Computed values

1. Y3SiS2 (Immm): DFT (r2SCAN) mass per unit volume 4.39 g/cm^3, formation energy with respect to competing phases -7 meV/atom, cohesive energy (E_coh) 5.70 eV/atom, DOS at the Fermi level 0.26 per eV per atom
2. Ba2YGaTe5 (Cmc21): DFT (r2SCAN) formation energy per atom -1.6 eV/atom
3. Mg2Ge2As3P (C2): derived from a search for surface states (r2SCAN) surface-to-bulk band gap ratio (semilocal DFT) 61 %
4. wolframite InTaO4 (P2/c), Ni_i: r2SCAN, against HSE06's band edges donor CTL below the CB minimum 1.05 eV, deepest defect energy level (above the VBM or below the CBM, whichever is closer) 1.41 eV, acceptor transition level relative to the valence band maximum 4.89 eV
5. wadsleyite-type Co2SiO4: r2SCAN+U maximum local moment m_max 2.62 μB, saturation magnetic polarisation Js 0.00 T, ferromagnetic stabilization energy relative to the lowest competing magnetic order -11 meV per magnetic atom [experiment: Co2SiO4 (olivine, Pnma): ordered moment 3.86 μB (single crystal, for Co, 2.5 K, Co1 site (0,0,0), total moment, single-crystal neutron diffraction)]
6. Pt31RhS32 (Immm), (110) surface: DFT (r2SCAN) (remark: may be polar) surface energy per unit area 1.2 J/m^2
7. HfTiW4 (F-43m), (100) facet: DFT (r2SCAN) surface energy per unit area 3.3 J/m^2
8. BaSr3Zr4O12 (I4mm), (110) facet: r2SCAN+rVV10 (remark: the crystal distorts in a learned potential) depth of the valence band maximum below the vacuum level in semilocal DFT 6.40 eV, depth of the conduction band minimum below the vacuum level in semilocal DFT 2.59 eV
9. NpNbO4 (C2/c): DFT (r2SCAN) (remark: without LO-TO splitting) top zone-centre optical mode 723 1/cm
10. Ba4LaO4N (I4): DFT (r2SCAN) mass per unit volume 6.08 g/cm^3, cohesive energy (E_coh) 5.31 eV/atom
11. Ca2Pt3Sn5 (Pnma): DFT (r2SCAN) computed Eg 0.0 eV
12. Pd8Ge2As (C2/m): DFT (r2SCAN) shear elastic modulus 33 GPa, Young's modulus (Y) 92 GPa
13. HgCd3Te4 (I-42m): HSE06+D3 computed direct band gap 1.26 eV, computed band gap with SOC 0.96 eV, mass per unit volume 6.50 g/cm^3, formation energy with respect to competing phases 5 meV/atom [experiment: Cd0.75Hg0.25Te (alloy, F-43m): optical gap 1.15 eV (film, electrodeposited as x = 0.72, annealed at 300 C with Hg loss, optical absorption), optical gap 1.03 eV (film, electrodeposited, annealed at 300 C, optical absorption)]
14. Cu6ZnGe (Pmm2): DFT (r2SCAN) magnetic moment per atom 0.0 μB/atom
15. C54 TiGe2: DFT (PBEsol) computed Eg 0.0 eV [experiment: band gap 0 eV (metallic, no gap)]
16. Ba5MgIr4O18 (P1): DFT (r2SCAN) formation energy per atom -1.8 eV/atom
17. Ag3O4 (P21/c): DFT (r2SCAN) Wulff shape elongation 1.25, degree of flatness of the equilibrium particle shape 1.19, surface energy weighted by Wulff facet area fractions 0.817 J/m^2, energy of formation of a 5 nm nanocrystal -0.005 eV/atom
18. Sr3Ga3Ge2SbO14 (P321): an estimate of Ce³⁺'s light (PBEsol ΔSCF and a learned potential's force constants) estimated Ce³⁺ Stokes shift 0.52 eV, estimated bandwidth of each component of the Ce³⁺ emission doublet at 300 K 300 meV
19. Zr3Si (P42/n): DFT (PBEsol) formation energy per atom -0.6 eV/atom [experiment: formation enthalpy -52 kcal/mol (single crystal, 298.15 K)]
20. Ga2GeTe (I-42d): DFT (r2SCAN) Wulff shape elongation 1.05, degree of flatness of the equilibrium particle shape 1, fractional area of the dominant set of symmetry-equivalent faces on the Wulff polyhedron 33.9 %, surface energy weighted by Wulff facet area fractions 0.63 J/m^2, sphericity Ψ of the equilibrium particle shape 0.96
21. MgCu5Ga7 (Imm2): DFT (r2SCAN) bulk modulus B 101 GPa
22. ZrNbTc2 (Fm-3m): DFT (r2SCAN) formation energy per atom -0.4 eV/atom
23. rubicline (RbAlSi3O8): hybrid DFT (HSE06) computed direct band gap 6.92 eV
24. L12 TiAl3 (Pm-3m), B_i: DFT (r2SCAN) binding energy for single-B insertion -1.26 eV, ΔV on adding one B atom 11.2 Å^3, net cell magnetic moment change ΔM for one added B atom 0.00 μB
25. Ca2Cd2Bi3 (C2/m): r2SCAN+rVV10 mass per unit volume 7.38 g/cm^3, formation energy with respect to competing phases 13 meV/atom, cohesive energy (E_coh) 2.68 eV/atom, DOS at the Fermi level 0.00 per eV per atom
26. AgAlTe2 (I-42d): hybrid DFT (HSE06) p-type Fermi surface complexity factor calculated with the HSE06 hybrid functional 0.9, HSE06 hole effective mass along the lightest direction 0.36 m₀, largest eigenvalue of the HSE06 hole effective mass tensor 0.64 m₀, HSE06 minimum direct VB1–VB2 splitting near the VBM 0.10 eV, assured Nv*K* for holes (HSE06) 0.9, assured valence-band density of states effective mass at the HSE06 level 0.47 m₀
27. Mg2In2Te5 (C2): DFT (r2SCAN) shear elastic modulus 13 GPa, Young's modulus (Y) 33 GPa
28. thortveitite-type Sc2Ge2O7 (C2/m): hybrid DFT (HSE06) n-type Fermi surface complexity factor Nv*K* from HSE06 1, HSE06 electron effective mass along the lightest direction 0.43 m₀, HSE06 electron effective mass along the heaviest direction 0.73 m₀, minimum vertical separation between the two lowest conduction bands near the CBM (HSE06) 0.54 eV, assured electron complexity factor (HSE06) 0.9, assured electron DOS mass mde calculated with the HSE06 hybrid functional 0.56 m₀
29. α-GeSe, non-spin-polarized: r2SCAN+rVV10 mass per unit volume 5.32 g/cm^3, cohesive energy (E_coh) 3.59 eV/atom [experiment: GeSe (Pnma): cohesive energy 642 kJ/mol (heats of formation); GeSe (orthorhombic, Pnma): density 5.56 g/cm³]
30. RhO2 (P42/mnm): DFT (r2SCAN) mass per unit volume 7.18 g/cm^3, cohesive energy (E_coh) 4.66 eV/atom, DOS at the Fermi level 0.436 per eV per atom [experiment: density 7.19 g/cm³]
31. Zr8CO3 (C2/m), (20-3) facet: DFT (r2SCAN) surface energy per unit area 1.6 J/m^2
32. Cu2V2O7 (Fdd2): DFT (r2SCAN) magnetic moment per atom 0.0 μB/atom